Formula	Space group	System	observed	Functional	Remark	Result
TlMnAsI6(11-20) surface	P312, No. 149	slab thickness = 14.6 Å	-	PBEsol	-	electron affinity χ 4.24 eV
Co2Ni7	P-31m	(11-20) surface, 6.4 Å film	-	PBEsol	-	theoretical band gap 0.00 eV
Nb3Cu	Pm-3n, No. 223	-	-	r²SCAN	-	cell parameter a 5.101 Å; mass density 8.563 g/cc; average nearest-neighbour interatomic distance 2.626 Å; mean separation ⟨d⟩ between copper and its 12 closest neighbors 2.852 Å
Nb4AgSnC2	P-6m2, No. 187	neutral silver vacancy (V(Ag)), 32-atom cell, chemical potentials of the pure elements	-	r²SCAN	-	defect formation enthalpy ΔH_f 1.67 eV
MgCd4Zn3S8	Pm	neutral Cd vacancy (site 4 of 4), 32-atom cell, from the pure elements	-	r²SCAN	-	defect formation enthalpy ΔH_f 4.48 eV
Y3SnC	R-3m, No. 166	oxygen-for-carbon substitution (O(C)), 1/7 substitution	-	PBEsol	-	electronic density of states near the Fermi level (within about 0.4 eV) 0.479 states/eV per atom
NiSbO2(010) surface	C2221, No. 20	slab thickness = 8.4 Å	-	r²SCAN	doubtful: it includes the strain energy of another functional's geometry	surface energy σ 1.41 J/m2
lead metastannate (PbSnO3)	C2/m, No. 12	(110) surface plane, slab thickness = 12.7 Å	bulk PbSnO3 (Fd-3m): band gap 2.8 eV (powder, UV-vis diffuse reflectance)	HSE06	-	theoretical lowest direct bandgap 3.254 eV
GaAlS3	Cmc21, No. 36	2D sheet, thickness 1 layer	-	HSE06+BSE	-	lowest direct exciton binding energy 0.742 eV; optical gap (lowest bright exciton) 3.413 eV
ZrS2Br2	P-1, No. 2	2D sheet, 2-layer stack	-	r²SCAN+D3(BJ)	-	average nearest-neighbour interatomic distance 2.428 Å; vertical height h between the lowest and highest atoms 10.46 Å; average layer spacing d_avg 6.497 Å
chalcopyrite cadmium tin diarsenide	-	nickel-for-tin substitution (Ni(Sn)), 1/8 substitution	-	HSE06	doubtful: it includes the strain energy of another functional's geometry	energy of substitution 2.05 eV
NiBF5	C2/c	Cl substituting for F (site 1 of 3), 1 in 20	-	PBEsol	not the ground state	total magnetization of the cell 8 μ_B; largest local magnetic moment (spin contribution) 1.698 μ_B
ScNi4Ga	F-43m	-	-	SCAN	-	electronic density of states near the Fermi level (within about 0.4 eV) 0.730 states/eV per atom
RuPtCoAl3	P4mm	-	-	LAK	-	electronic density of states near the Fermi level (within about 0.4 eV) 0.300 states/eV per atom; degree of spin polarisation around E_F 0.91 %; largest local magnetic moment (spin contribution) 0.850 μ_B
Mg6Sn5Bi	C2/m, No. 12	zinc-for-tin substitution (Zn(Sn)) (site 3 of 3), 1/10 substitution	-	BEEF-vdW	-	electronic density of states near the Fermi level (within about 0.4 eV) 0.401 states/eV per atom
Ag2Al2S3Se	C2	Sb substituting for S (site 1 of 2), 1 in 12	-	HSE06	-	theoretical maximum gap around the Fermi energy 0.899 eV; theoretical energy gap between occupied and unoccupied states 0.529 eV; total magnetization of the cell 1 μ_B; largest local magnetic moment (spin contribution) 0.412 μ_B